DFT results

formula	symmetry	case	functional	remark	result	measured
Ta2VSi6	C222, #21	-	DFT (PBEsol)	-	cell volume per atom 13.8 Å³/atom	-
B2 AuCd	-	(110) in-plane biaxial strain of +1%	DFT-LDA	-	calculated band gap 0.00 eV	-
SbGaP2	P-4m2	-	r2SCAN+D3(BJ)	-	average DOS within approximately ±0.2 eV of the Fermi level 0.414 states/eV per atom; ⟨v_F⟩ 5.379 10⁵ m/s	-
ordered Sc0.5In0.5N	P3m1, #156	(0001) in-plane biaxial strain of -1.5%	PET-OMat-S+D3(BJ) (machine-learned potential)	-	cell volume per atom 14.7 Å³/atom	-
InAuPdSn	F-43m, #216	-	r2SCAN meta-GGA	-	average DOS within approximately ±0.2 eV of the Fermi level 0.510 states/eV per atom; ⟨v_F⟩ 7.652 10⁵ m/s	-
Zr2HfN3	P-3m1, #164	fixed Zr2TiN3 cell	DFT (PBEsol)	-	average DOS within approximately ±0.2 eV of the Fermi level 0.280 states/eV per atom; VRH shear modulus G 191.8 GPa; VRH Young's modulus 487.2 GPa; C11 593.3 GPa; C12 199.7 GPa; C13 265.4 GPa	-
vacancy-ordered double perovskite Cs2SnCl6	Fm-3m	-	r2SCAN+rVV10	-	calculated lowest direct bandgap 3.141 eV	optical gap 4.66 eV (diffuse reflectance)
hexagonal lanthanum sesquioxide	P-3m1, #164	(0001) in-plane biaxial strain of -1%	GW (G₀W₀@PBE)	doubtful: the step to a band edge, which was taken from another method's bands, may not hold here	calculated lowest direct bandgap 5.324 eV	La2O3 (C-form, Ia-3): optical gap 5.6 eV (film, onset of strong absorption, UV absorption edge)
ordered Ti0.5Zr0.5SiO4	I-4m2, #119	-	MACE-MPA-0 (machine-learned potential)	-	heat of formation -3.08 eV per atom	-
ordered PbS0.5Se0.5	P4/nmm, #129	(001) in-plane biaxial strain of +1.5%	WC	-	conduction-band effective mass 0.13 mₑ	-
Hf2GeSiO8	I-4	-1.2% biaxial strain in the (110) plane	DFT (PBEsol)	doubtful	conduction-band effective mass 1.28 mₑ	-
potassium orthostannate (K4SnO4)	P-1, #2	-	DFT (PBE)	-	calculated density 2.975 g/cm^3; average nearest-neighbor distance 2.315 Å; unit-cell parameter a 6.591 Å; b-axis lattice constant 6.606 Å; unit-cell parameter c 9.941 Å; mean distance between the K site and its first-shell neighbors 2.801 Å	density 3.12 g/cm³
ordered GaP0.5As0.5	P-4m2, #115	fixed In2PAs cell	DFT (PBE)	-	bulk elastic modulus 18 GPa	-
LaIrSi3	I4mm	-	DFT (PBEsol)	-	cell volume per atom 17.8 Å³/atom	volume 18.04 Å³/atom (diffraction)
Sc5In2N7	I4/mmm, #139	(001) in-plane biaxial strain of -2.25%	DFT (PBEsol)	-	average in-plane stress (tensile positive) -10.82 GPa	-
LiPdGa6	P4/mmm	-	DFT (PBE)	-	cell volume per atom 19.0 Å³/atom	-
Ti3Pd4NiSi8	Pm	-0.5% uniaxial strain along [100]	DFT (PBE)	-	calculated band gap 0.00 eV	-
MoReS4	-	2D sheet, under an in-plane biaxial strain of +0.8%	CHGNet 0.3.0 (machine-learned potential)	-	strain energy 1.481 meV per atom; average in-plane stress (tensile positive) 1.009 N/m	-
Sn2CGe	P-4m2, #115	pressurized to 1.5 GPa	PW91+SOC	-	DOS at E_F 0.112 states/eV per atom	-
δ′-niobium(III) nitride	-	-	CHGNet 0.3.0 (machine-learned potential)	-	cell volume per atom 10.9 Å³/atom	volume 10.55 Å³/atom (diffraction)
zinc-blende AlP	F-43m	+1.5% shear strain between [110] and [001]	r2SCAN meta-GGA	doubtful	conduction-band effective mass 0.32 mₑ	-
ordered Zn2Ge0.5Si0.5O4	I-4, #82	shear strain of +2.4% between the [001] and [100] directions	HSE06@PBE	-	calculated lowest direct bandgap 4.323 eV	-
MoGeSi	I4mm	+1% biaxial strain in the (001) plane	DFT (PBE)	doubtful	average DOS within approximately ±0.2 eV of the Fermi level 0.126 states/eV per atom	-
Cd6SeSTe4	C222, #21	-	PBE+D3(BJ)	-	conduction-band effective mass 0.07 mₑ	-
Sc2Ge2Te5	P-3m1, #164	-3% biaxial strain parallel to (0001), zero out-of-plane strain	DFT-LDA	-	hole effective mass (harmonic mean over directions) 0.643 mₑ; strain energy 18.31 meV per atom; average in-plane stress (tensile positive) -3.861 GPa	-
ordered Cd0.5Hg0.5S0.5Te0.5	R3m, #160	(0001) in-plane biaxial strain of +3%	Stillinger-Weber (force field)	-	strain energy 15.02 meV per atom; average in-plane stress (tensile positive) 2.721 GPa	-
SbFeO3	P4mm, #99	-	DFT (PBEsol)	not the ground state	heat of formation -1.15 eV per atom	-
GaSc5N6	P-6m2, #187	ε_[0001] = +1.5%, uniaxial	DFT (PBEsol)	-	calculated band gap 0.96 eV	-
bct indium metal	-	(001) in-plane biaxial strain of +2.4%	PBE+D3(BJ)	doubtful	strain energy 3.772 meV per atom	-
ordered Ga1.5Al0.5O3	R3, #146	(0001) in-plane biaxial strain of +2%	AM05	-	calculated band gap 2.67 eV	Ga1.5Al0.5O3 (alloy, monoclinic beta, C2/m): band gap 5.15 eV (film, XPS energy loss onset)
NbSi2C2Sn	Imm2, #44	pressurized to 3 GPa	DFT-LDA	-	cell volume per atom 14.2 Å³/atom	-
Bi2SeTe2	-	2D sheet	DFT (PBEsol)	-	electron affinity χ 4.59 eV	-